DFT results

Calculations on W2NiRu (Cmcm) with r²SCAN yield an atomic volume of 14 Å³ per atom.
With r²SCAN, we obtain for TbRu2P (Pnma) an atomic volume of 16 Å³ per atom.
With r²SCAN, we obtain for W5GeB2 (I4/mcm) an atomic volume of 13 Å³ per atom.
Calculations on ScMo<sub>4</sub>N<sub>6</sub> (P-31m) with r²SCAN yield an atomic volume of 11 Å³ per atom.
With r²SCAN, we obtain for Cs<sub>2</sub>HgRu(CN)<sub>6</sub> (Fm-3m) an atomic volume of 21 Å³ per atom.
With r²SCANh, we obtain for CaUZr<sub>22</sub>O<sub>24</sub>N<sub>16</sub> (Pm) an atomic volume of 14 Å³ per atom.
With r²SCAN, we obtain for Mn2MoN3 (P63/mmc) an atomic volume of 10 Å³ per atom.
Calculations on Ga3Mo6N4 (P-6m2) with r²SCAN yield an atomic volume of 12 Å³ per atom.
With r²SCAN, we obtain for Pd<sub>2</sub>AuHg (P4/mmm) an atomic volume of 17 Å³ per atom.
With r²SCAN+rVV10, we obtain for BiScSnO<sub>6</sub> (P4<sub>2</sub>nm) an atomic volume of 13 Å³ per atom.
Calculations on BeZnP4 (P21/c) with r²SCAN yield an atomic volume of 18 Å³ per atom.
Calculations on Cu(N<sub>2</sub>)(PF<sub>6</sub>) (P2<sub>1</sub>3) with r²SCAN+rVV10 yield an atomic volume of 16 Å³ per atom.
Calculations on GaHfV2N2 (P63/mmc) with r²SCAN yield an atomic volume of 12 Å³ per atom.
Calculations on Ni<sub>3</sub>Ta<sub>7</sub>O<sub>20</sub> (Cmmm) with r²SCAN yield an atomic volume of 11 Å³ per atom.
With r²SCAN, we obtain for Zr<sub>5</sub>RuSb<sub>3</sub> (P6<sub>3</sub>/mcm) an atomic volume of 21 Å³ per atom.
Calculations on TlAgMgHgSe4 (I-4) with r²SCAN yield an atomic volume of 29 Å³ per atom.
With r²SCAN, we obtain for KNaLa<sub>2</sub>V<sub>2</sub>O<sub>8</sub> (P4mm) an atomic volume of 13 Å³ per atom.
Calculations on Mn<sub>2</sub>RuCu (P4/mmm) with r²SCAN yield an atomic volume of 13 Å³ per atom.
With r²SCAN+rVV10, we obtain for Nb3Se8Br4 (C2/m) an atomic volume of 28 Å³ per atom.
With r²SCAN, we obtain for Fe<sub>2</sub>Co<sub>13</sub> (P-1) an atomic volume of 11 Å³ per atom.
With r²SCAN+U, we obtain for Ni<sub>5</sub>Nb<sub>3</sub>O<sub>12</sub> (R3) an atomic volume of 11 Å³ per atom.
Calculations on NiAs-type titanium monoantimonide with r²SCAN yield an atomic volume of 22 Å³ per atom. In experiments on it, the volume is 22.91 Å³/atom (diffraction).
With r²SCAN, we obtain for Mg<sub>2</sub>ZnBeTe<sub>4</sub> (Pmn2<sub>1</sub>) an atomic volume of 29 Å³ per atom.
With r²SCAN+rVV10, we obtain for antimony(III) sulfide (R-3m) an atomic volume of 24 Å³ per atom. Experiment gives Sb2S3 (Pnma) a volume of 24.37 Å³/atom (diffraction).